Simulation summary

At the LDA level, SrNiH6 (R-3m) shows a theoretical band gap of 1.9 eV. At the HSE06 level, Lu incorporated on the Ca sublattice in scheelite-type CaMoO4 (I41/a) (1 in every 8 substituted) (remark: doubtful: the run may have ended in a false, metastable or unconverged electronic or spin state) shows a theoretical widest gap near the Fermi level of 4.081 eV, a theoretical gap between filled and empty levels of 0.000 eV and a largest spin moment on one atom of 0.250 μB. When undoped CaMoO4 (tetragonal scheelite, I41/a) is measured, the band gap is 3.79 eV (powder, UV-vis diffuse reflectance).